lithium lead titanium oxide Li4PbTiO6 (C2)
functional: DFT (r2SCAN)
mean atomic volume: 9.9 Å³/atom

Mg-Ag-Al compound Mg3Ag4Al4 (Immm)
functional: DFT (r2SCAN)
mean atomic volume: 18.9 Å³/atom

lead magnesium iron oxide Pb2MgFeO6 (R3)
functional: r²SCAN+U
mean atomic volume: 12.3 Å³/atom

palladium mercury arsenide Pd5HgAs (P4/mmm)
functional: DFT (r2SCAN)
mean atomic volume: 16.3 Å³/atom

Al5P3S3 (Pmm2)
functional: DFT (r2SCAN)
mean atomic volume: 21.3 Å³/atom

LiLa2AgO2S2 (P-4m2)
functional: DFT (r2SCAN)
mean atomic volume: 18.3 Å³/atom

α-potassium fluorotantalate
functional: DFT (r2SCAN)
mean atomic volume: 15.6 Å³/atom
lab value: volume = 15.84 Å³/atom (diffraction)

cadmium manganese bromide CdMnBr4 (R-3m)
functional: r²SCAN+U+rVV10
mean atomic volume: 27.9 Å³/atom